First-principles data

Within EAM (force field), orthorhombic Zr2Ag (Fmmm, No. 69) (remark: doubtful: it relaxed to a cell whose proportions differ from the given one's by over 8%) is found to have a volume per atom of 21 Å3/atom. As measured, Zr2Ag (I4/mmm) has a volume of 21.08 Å³/atom (diffraction).
orthorhombic ordered Cd0.4Zn0.6O (Imm2, No. 44) was studied in r2SCAN, where its volume per atom equals 13 Å3/atom.
Within LDA, monoclinic PbSO3 (P21/m, No. 11) is found to have a volume per atom of 14 Å3/atom. In experiments on it, the volume is 14.77 Å³/atom (diffraction).
Within r2SCAN, hexagonal Ti2Ga (P63/mmc, No. 194) is found to have a volume per atom of 16 Å3/atom. Measurements on it find a volume of 16.15 Å³/atom (diffraction).
Mg3Si2GeAs6 (P31m) was studied in MACE-MPA-0 (machine-learned potential), where its volume per atom equals 26 Å3/atom.
tetragonal ordered ZnSe0.4Te0.6 (I-4m2, No. 119) was studied in AM05+U, where its volume per atom equals 25 Å3/atom.
hexagonal ordered Si0.5Ge0.5 (P-6m2, No. 187) (+1.6% uniaxial strain along [11-20]) was studied in Tersoff (force field), where its volume per atom equals 21 Å3/atom.
Within SevenNet-l3i5 (machine-learned potential), cubic ordered Zr0.75Ti0.25O2 (Pm-3m, No. 221) is found to have a volume per atom of 11 Å3/atom.
Within MACE-MPA-0 (machine-learned potential), orthorhombic AsNbO4 (Pna21, No. 33) (+2.4% uniaxial strain along [001]) is found to have a volume per atom of 15 Å3/atom.
Within PBE+D3(BJ), hexagonal ZnGeN2 (P-6m2, No. 187) is found to have a volume per atom of 13 Å3/atom. As measured, ZnGeN2 (Pna21) has a volume of 11.40 Å³/atom (diffraction).
Within PBE, trigonal ordered CuS0.5Se0.5 (P3m1, No. 156) (+0.75% uniaxial strain along [0001]) is found to have a volume per atom of 19 Å3/atom.
Within PBE, rhombohedral KBiS2 (R-3m, No. 166) is found to have a volume per atom of 28 Å3/atom. When it is measured, the volume is 27.18 Å³/atom (293 K, diffraction).
gupeiite (Fe3Si) was studied in RPBE, where its volume per atom equals 11 Å3/atom. As measured, it has a volume of 11.24 Å³/atom (diffraction).
η-Cu2In (P63/mmc) was studied in SevenNet-l3i5 (machine-learned potential), where its volume per atom equals 15 Å3/atom.
trigonal MgCdZnTe3 (P3m1, No. 156) (+1% biaxial strain in the (0001) plane) was studied in SevenNet-l3i5 (machine-learned potential), where its volume per atom equals 34 Å3/atom.
rhombohedral Al4HfZrC5 (R3m, No. 160) (-2% biaxial strain in the (11-20) plane) was studied in SevenNet-l3i5 (machine-learned potential), where its volume per atom equals 12 Å3/atom.